At the DFT-PBEsol level, hexagonal VSi₂ shows a mean density of states in a window of roughly ±0.2 eV centred on E_F of 0.587 states/eV per atom.

At the DFT-PBEsol level, Nb₃Au₂ (I4/mmm) (under uniaxial strain of +1.5% in the [001] direction) shows a volume per atom of 17.4 Å3/atom. When unstrained Nb3Au2 (I4/mmm) is measured, the volume is 17.34 Å³/atom (diffraction).